DFT (PBEsol) predicts that TaWN (P3m1) has a density of 16.60 g/cm³, a mean distance to the nearest neighbour of 2.129 Å, a lattice constant a of 3.040 Å, a lattice constant c of 4.736 Å and a mean distance from the N site to its 6 nearest neighbours of 2.136 Å. GLLB-SC gives wurtzite MgSe ((0001)-plane biaxial strain: +2%) a hole mass (harmonic mean over directions) of 0.585 m_e. DFT (PBEsol) predicts that TiMoAlC (P6<sub>3</sub>mc) has a density of states within about 0.2 eV of the Fermi level of 0.429 states/eV per atom, a shear modulus (Hill average) of 129.1 GPa, a Young's modulus (Hill average) of 311.3 GPa, an elastic constant C11 of 342.6 GPa, an elastic constant C12 of 79.33 GPa and an elastic constant C13 of 106.7 GPa. DFT (LDA) predicts that LiYTe<sub>2</sub> (R-3m) has a lowest optical phonon at the zone centre (negative if imaginary) of 96.64 cm⁻¹. DFT (PBEsol) predicts that cristobalite-type BAsO<sub>4</sub> ((001)-plane biaxial strain: +1%) has a transverse speed of sound in a polycrystal of 3.394 km/s and an elastic Debye temperature of 489.9 K. DFT (PBEsol) gives L11 PtCu (R-3m) (uniaxial [0001] strain of +4.5%) a mean Fermi velocity of 7.984 10⁵ m/s, a Drude plasma energy (mean over directions) of 7.209 eV, a Drude plasma energy (in the basal plane) of 7.864 eV, a Drude plasma energy (along c) of 5.677 eV, a resistivity times mean free path, ρλ (mean over directions) of 7.950 10⁻¹⁶ Ω m² and a resistivity times mean free path, ρλ (in the basal plane) of 6.913 10⁻¹⁶ Ω m². DFT (LDA) gives TiMoC (I4<sub>1</sub>md) a volume of 12.4 Å³ per atom. DFT (PBEsol) predicts that ScGaN2 (P3m1) (-3% biaxial strain in the (0001) plane) has a transverse speed of sound in a polycrystal of 3.373 km/s and an elastic Debye temperature of 488.8 K. PET-OMAD-S (machine-learned potential) predicts that MgS (F-43m) has a Poisson's ratio (Hill average) of 0.357, a longitudinal speed of sound in a polycrystal of 6.183 km/s, a transverse speed of sound in a polycrystal of 2.918 km/s and an elastic Debye temperature of 346.1 K. DFT (PBEsol) predicts that CaBe<sub>2</sub>P<sub>2</sub> (P-3m1) has a theoretical smallest direct gap of 1.343 eV. DFT (PBEsol) gives zinc-blende CdTe (F-43m) (at 2 GPa) a lattice constant a of 6.400 Å, a density of 6.082 g/cm³, a mean distance to the nearest neighbour of 2.771 Å, a shortest distance from Te to its first shell of neighbours of 2.771 Å, a longest distance from Te to its first shell of neighbours of 2.771 Å and a change in volume of -4.246 %. Experiment gives CdTe (sphalerite, F-43m) at ambient pressure a density of 5.8569 g/cm³ (298 K, X-ray density). Experiment gives CdTe (zinc blende, F-43m) at ambient pressure a = 6.482 Å. DFT (r2SCAN) gives Ta (Im-3m) (at 1.5 GPa) a phonon-limited resistivity at 300 K of 13.8 μΩ cm. Measurements on Ta (bcc, Im-3m) at ambient pressure find a resistivity of 13.1 μΩ cm.